(0 0 1)-oriented tetragonal YRe4Si2 surface (space group #136), film thickness 4.1 Å; r2SCAN; nearest-neighbor distance averaged over all atoms 2.476 Å; vertical distance between the film's topmost and bottommost nuclei 2.322 Å; shortest nearest-neighbor distance 2.396 Å
rhombohedral LiLa2FeO6 (space group #148), Re dopant on a Fe site, 1 of 4 replaced; PBEsol (remark: not the ground state); calculated maximum gap around the Fermi energy 0.884 eV; calculated ε(lowest unoccupied) − ε(highest occupied) 0.000 eV
gamma′-Ni3Al (space group Pm-3m), Mg substituting for Ni, 1 in 24; MACE-MPA-0 (machine-learned potential); ΔE_sub 0.57 eV
tetragonal MgTiNi2Bi2 (space group #122); PET-OMat-S (machine-learned potential); volume 19.4 A^3/atom
Y4AgSeS2 (space group P2/m), neutral Ag-on-Se antisite, 32-atom cell; r2SCAN; mean outward displacement of first-shell atoms from the defect site 0.031 Å; maximum host-atom displacement 0.213 Å
ScNiCu (space group Cmcm), (100) surface, 7.9 Å film; LDA (remark: doubtful: it includes the strain energy of another functional's geometry); surface energy σ 2.16 J m⁻²
cubic cadmium monoxide (space group #223); N12; volume 20.0 A^3/atom; vs lab value: CdO (Fm-3m): volume 12.94 Å³/atom (diffraction)
cubic Ba3Pt4Sn4 (space group #217); HSE06; E_f -0.85 eV atom⁻¹